GaH2P3O10 (P21/c): theory against experiment

Volume
- calculated, r²SCAN: 11.33 Å³/atom
- experiment: 11.26 Å³/atom (diffraction)